Calculated properties

crystal  space group  case  method  calculated band gap [eV]  observed
ordered Ta₀.₅Nb₀.₅OBr₂I  Cm  +1.6% axial strain in the [001] direction  HSEsol  1.69  -
NaScS2  R-3m  on the lattice of NaAlS2  evGW0@r2SCAN  3.00  -
Na4SeS  P4/mmm  1 + 1 superlattice  r2SCAN+D3(BJ)  2.83  -
ordered Mg₀.₂₅Cd₀.₇₅S  R3m  -4.5% biaxial strain in (101̄0), no Poisson relaxation  DFT (PBEsol)  1.44  -
AgGaSSe  C2/m  lattice fixed to that of InGaSSe  HSE06 hybrid DFT  0.00  AgGaSSe (alloy, I-42d): band gap = 2.33 eV (nanostructure, UV-vis absorption edge extrapolation)
Sc2SnSe4  Fd-3m  on the lattice of Sc2GeSe4  DFT (PBEsol)  0.25  -
Sc₂AuAg₃  P4mm  -  HSE06 hybrid DFT  0.00  -
SrGeTa2O8  C2/m  -  DSH  7.70  -
BaMn₂Bi₂  I4/mmm  pressurized to 2 GPa  HSE06 hybrid DFT  0.56  -
MgGa₂Se₂Te₂  C2  +2% biaxial strain in (100), no Poisson relaxation  BEEF-vdW  1.23  -
KNaOsO₄  I4̄  -  optPBE-vdW  1.14  -
MgTl2SiSe4  I-42m  -1% biaxial strain in the (001) plane  HSE06 hybrid DFT  1.20  -
CaIn₂O₄  Fd3̄m  lattice fixed to that of CaY₂O₄  DD-r2SCANH+SOC  4.07  unstrained CaIn2O4 (orthorhombic, Pnma): band gap = 3.88 eV (powder, diffuse reflectance)
In₄GaAlAs₆  P3m1  -  MN15  1.82  -
ScAuGe  P63mc  -  MS-PBEl  0.00  -
Cu2Ni3Sn2  R-3m  -  HISS+SOC  0.00  -